Simulation summary

Formula  Space group  System  Method  Calculated band gap [eV]  expt.
Hf$_2$Ge  I4/mcm  -  HISS  0.00  band gap = 0 eV (metallic, no gap)
ZrIrNiSi$_2$  I$\bar{4}$m2  using the ZrCoNiSi$_2$ cell parameters  HISS  0.00  -
L10 MnRh  -  -  HSE12  0.00  -
NbWMo$_2$Si$_8$  Pmmm  -  HSE06 hybrid DFT  0.00  -
Ag2PbO2  C2/c  -1.2% biaxial strain in the (010) plane  HSE06 hybrid DFT  2.23  -
NiPdAgIn  Pmmm  -  HSE06 hybrid DFT  0.00  -
TaPd$_6$Sb  P4/mmm  -  r²SCAN+SOC  0.00  -
RbIn$_2$  Imma  -  r2SCAN meta-GGA  0.00  -
hcp cadmium metal  -  -  HSE12s  0.00  band gap = 0 eV (a metal, no gap)
NiAu$_2$CuSn$_2$  Immm  P = 8 GPa  HSE06 hybrid DFT  0.00  -
Bi$_2$O$_2$Se (bismuth oxyselenide)  I4/mmm  -  DD-PBE0  0.97  -
Zr$_2$RuPd  Fm$\bar{3}$m  -  DFT (PBEsol)  0.00  -
MgY$_2$Ag  P4/mmm  -  optB88-vdW  0.00  -
Ti$_2$PtPdGa$_2$  P$\bar{6}$m2  P = 4 GPa  HSE06 hybrid DFT  0.00  -
C$_4$N$_6$  Cmce  P = 6 GPa  CAM-B3LYP  5.98  -
Al$_2$BP$_2$As  I$\bar{4}$m2  ε$_{biax}$ = -2.4% in the (001) plane  DSH  1.52  -